{"compound": "pyrochlore Nd2Zr2O7", "method": "rev-vdW-DF2", "remark": "without LO-TO splitting", "highest-frequency Γ mode without LO–TO splitting [1/cm]": 738}
{"compound": "LiV3O8", "space_group": "P21/m", "method": "PBE+U", "remark": "without LO-TO splitting", "highest-frequency Γ mode without LO–TO splitting [1/cm]": 1024}
{"compound": "PtSe2", "space_group": "No. 164", "method": "LDA", "remark": "without LO-TO splitting", "highest-frequency Γ mode without LO–TO splitting [1/cm]": 220}
{"compound": "antimonselite (Sb2Se3)", "method": "LDA", "remark": "without LO-TO splitting", "highest-frequency Γ mode without LO–TO splitting [1/cm]": 214, "experiment": "highest zone-centre phonon = 213 cm⁻¹ (at 300 K, by Raman spectroscopy, on a single crystal)"}
{"compound": "cubic TlI", "method": "B3LYP", "remark": "negative for an imaginary frequency, so the structure is unstable in this method; without LO-TO splitting", "highest-frequency Γ mode without LO–TO splitting [1/cm]": -21, "experiment": "zone-centre TO phonon = 52 cm⁻¹ (CsCl type)"}
{"compound": "wolframite-type NiWO4", "method": "r2SCAN0", "remark": "without LO-TO splitting", "highest-frequency Γ mode without LO–TO splitting [1/cm]": 943, "experiment": "highest zone-centre phonon = 887 cm⁻¹ (powder, Raman scattering)"}
{"compound": "gamma-CuBr", "method": "vdW-DF-cx", "remark": "without LO-TO splitting", "highest-frequency Γ mode without LO–TO splitting [1/cm]": 139, "experiment": "highest zone-centre phonon = 138 cm⁻¹ (single crystal, 80 K, Raman)"}
{"compound": "cubic BaZrO3", "space_group": "Pm-3m", "method": "r2SCANh", "remark": "without LO-TO splitting", "highest-frequency Γ mode without LO–TO splitting [1/cm]": 501, "experiment": "highest zone-centre phonon = 516 cm⁻¹ (cubic perovskite, single crystal, infrared reflectivity with Kramers-Kronig analysis)"}